YAuSi in No. 194 was studied in r2SCAN meta-GGA, where its volume equals 20.7 Å³ per atom. When YAuSi (P63mc) is measured, the volume is 20.03 Å³/atom (diffraction).

TlPbF3 in No. 161 was studied in PBE0, where its volume equals 20.9 Å³ per atom.

Within r2SCAN meta-GGA, LuAu in No. 62 is found to have a volume of 22.3 Å³ per atom. Experiment gives LuAu (Pm-3m) a volume of 21.35 Å³/atom (diffraction).

Within r2SCAN meta-GGA, HfTi8C in Cmmm is found to have a volume of 16.6 Å³ per atom.

Within r2SCAN+rVV10, Cs2MnCrCl6 in No. 139 is found to have a volume of 26.2 Å³ per atom.

LuHBr2 in No. 160 was studied in vdW-DF-cx, where its volume equals 20.8 Å³ per atom.

Within r2SCAN meta-GGA, Zn3AsI3 in No. 6 is found to have a volume of 31.2 Å³ per atom.

rhombohedral Bi2Se3 in R-3m was studied in HSE06+D3, where its volume equals 27.9 Å³ per atom. Experimentally, it has a volume of 28.38 Å³/atom (diffraction).

Within HSE06 hybrid DFT, ZnMn2O4 in I41/amd is found to have a volume of 10.8 Å³ per atom. In experiments on it, the volume is 10.80 Å³/atom (diffraction).

Within r2SCAN meta-GGA, YRuP in No. 129 is found to have a volume of 18.0 Å³ per atom.

Within HSEsol, Tl2CdSnSe4 in No. 121 is found to have a volume of 27.4 Å³ per atom.

Within r2SCAN+rVV10, Cd3P2 in No. 224 is found to have a volume of 23.4 Å³ per atom. In the lab, it shows a volume of 22.25 Å³/atom (diffraction).